Computed values

formula	symmetry	theory	modulus of rigidity (G) [GPa]	tensile modulus [GPa]	experiment
iridium zinc silicide Ir₂ZnSi	P4/mmm, no. 123	r²SCAN	97	255	-
hafnium titanium nitride Hf₂TiN₃	I4/mmm, no. 139	r²SCAN	168	418	-
θ-CuAl2	I4/mcm	r²SCAN	43	114	shear modulus 41.4 GPa (4.2 K, ultrasonic pulse-echo), Young's modulus 105 GPa (body-centred tetragonal)
B33 TiNi	Cmcm	r²SCAN	44	122	TiNi (austenite, Pm-3m): Young's modulus 83 GPa (approximate); TiNi (phase not stated): shear modulus 27 GPa (parent (austenite) phase)